Computed values

Task: estimate the DFT-PBE result for Mn3Ge (P63/mmc) (+2.4% biaxial strain in the (10-10) plane).
Answer: atomic volume 12.4 Å³ per atom

Task: estimate the AM05 result for zinc-blende BP (F-43m).
Answer: atomic volume 11.7 Å³ per atom
When BP (F-43m) is measured, the volume is 11.77 Å³/atom (diffraction).

Q: What does SevenNet-0 (machine-learned potential) give for NaVO2 (C2/m) ((001) biaxial strain, ε = +1%)?
A: The atomic volume is 11.2 Å³ per atom.

Task: estimate the PET-OMAD-S (machine-learned potential) result for Sn3SiO8 (C2/m) (+1% biaxial strain in the (001) plane).
Answer: atomic volume 11.1 Å³ per atom

Task: estimate the PET-MAD-S 1.6 (machine-learned potential) result for Ag5LiF6 (P-3m1).
Answer: atomic volume 13.1 Å³ per atom

Task: estimate the DFT-PBE result for TiMoRu6 (P-6m2) ((11-20) biaxial strain, ε = +1.6%).
Answer: atomic volume 14.5 Å³ per atom

Q: What does Stillinger-Weber (force field) give for CdZnSSe (P3m1) (-1.5% biaxial strain in the (0001) plane)?
A: The atomic volume is 23.1 Å³ per atom.

Task: estimate the DFT (LDA) result for AgIn (P4/mmm) ((001) biaxial strain, ε = +2.4%).
Answer: atomic volume 19.4 Å³ per atom

Q: What does DFT-r2SCAN give for ordered Ge0.5Si0.5O2 (P21) (at a pressure of 2 GPa)?
A: The atomic volume is 14.3 Å³ per atom.

Q: What does DFT (LDA) give for wurtzite ZnO (P63mc)?
A: The atomic volume is 11.5 Å³ per atom.
When it is measured, the volume is 11.90 Å³/atom (298 K, diffraction).

Task: estimate the DFT-PBE result for NbRu3O8 (Cmmm).
Answer: atomic volume 10.9 Å³ per atom

Task: estimate the DFT-PBEsol result for ScZnAlO4 (R3m) ((0001) biaxial strain, ε = -1%).
Answer: atomic volume 10.6 Å³ per atom